According to PBEsol0, Pb2SSe (P3m1) has a theoretical band gap of 2.06 eV. When PbS0.5Se0.5 (alloy, Fm-3m) is measured, the band gap is 0.33 eV (300 K).
According to DFT (LDA), Cu2CdSnO4 (P-3m1) (under 3 GPa pressure) has a theoretical band gap of 0.00 eV.
According to DFT-r2SCAN, Ba3ZrTi2O9 (Amm2) has a theoretical band gap of 2.69 eV.
According to DFT-HSE06, a sheet of WMoO6 (+1.5% uniaxial strain along a shortest lattice vector) has a theoretical band gap of 2.31 eV.
At the RPBE level, InGa3N4 (Pm) shows a theoretical band gap of 0.91 eV. Experimentally, In0.25Ga0.75N (alloy, wurtzite, P63mc) has a band gap of 2.71 eV (film, spectroscopic ellipsometry).
According to WC, ScInGaN3 (Imm2) has a theoretical band gap of 1.08 eV.
At the HSE06@PBE level, Mg3Zn5S4Se4 (Pm) (+1.5% [010] uniaxial strain) shows a theoretical band gap of 2.96 eV.
According to MS2, IrPtGeSi (P21/m) has a theoretical band gap of 0.00 eV.
According to HSE06@PBE, WMoTe4 (P-3m1) has a theoretical band gap of 1.11 eV.
At the HSE06@PBE level, WMo3Se2Te6 (P3m1) (-1.5% [0001] uniaxial strain) shows a theoretical band gap of 0.67 eV.
At the DFT-PBE level, CoNiSi2 (P4/mmm) (-2.4% (100) biaxial strain) shows a theoretical band gap of 0.00 eV.
According to PBEsol+SOC, NbMo2 (P-3m1) (+3.6% biaxial strain in the (0001) plane) has a theoretical band gap of 0.00 eV.
According to revTPSS, TaVN2 (P4/mmm) has a theoretical band gap of 0.00 eV.
At the revPBE level, Hg3S2Se (Cm) shows a theoretical band gap of 0.00 eV.
According to DFT-HSE06, RbFeTe2 (C2/c) (on the lattice of KFeTe2) has a theoretical band gap of 1.25 eV.
According to DFT-r2SCAN, bismuth phosphide (BiP) (R3m) has a theoretical band gap of 0.24 eV.
At the DFT-PBE level, InTaN2O (C2/m) shows a theoretical band gap of 0.71 eV.
At the PBE0 level, Ge7Si3 (R3m) (at 0.5 GPa) shows a theoretical band gap of 1.56 eV.
According to DFT (LDA), rhombohedral perovskite BiAlO3 (under 10 GPa pressure) has a theoretical band gap of 2.74 eV.
According to DFT-HSE06, Cs2LaYZn2Te6 (C2/m) (+2% [001] uniaxial strain) has a theoretical band gap of 2.29 eV.
At the DFT-PBEsol level, Sc3InAlN5 (Cm) (+3.6% (100) biaxial strain) shows a theoretical band gap of 0.78 eV.
At the DFT-r2SCAN level, Hf2ZrNbN4 (Cmmm) (-4.5% strain along the [001] axis, no transverse cell relaxation) shows a theoretical band gap of 0.00 eV.
At the DFT-PBEsol level, Al2InGaO6 (P-6m2) shows a theoretical band gap of 2.03 eV.
According to HSE06@PBE, CaSe2 (I4/mmm) (+3% [001] uniaxial strain) has a theoretical band gap of 0.86 eV.
According to DFT (LDA), YSc2AlN4 (C2) (-0.75% (100) biaxial strain) has a theoretical band gap of 0.17 eV.
According to DFT-PBE, IrCuAl3 (P3m1) (same cell size and shape as NiCuAl3) has a theoretical band gap of 0.00 eV.
According to WC, GeSiO4 (I41/amd) (on the lattice of HfSiO4) has a theoretical band gap of 0.00 eV.
According to DFT-PBEsol, α-Ta5Si3 (I4/mcm) (-0.5% biaxial strain in the (110) plane) has a theoretical band gap of 0.00 eV. In experiments on unstrained Ta5Si3 (I4/mcm), the band gap is 0 eV (metallic, no gap).
At the DFT-r2SCAN level, Ga2NAs (R3m) (same cell size and shape as Ga2NP) shows a theoretical band gap of 0.00 eV.
At the r²SCAN0 level, ZrSiN2O (P21) shows a theoretical band gap of 5.51 eV.
According to GW (G0W0@PBE), Na2Se (P63/mmc) (at 0.5 GPa) has a theoretical band gap of 2.36 eV.
At the HSE06@PBE level, Ga6P5As (C222) shows a theoretical band gap of 2.12 eV.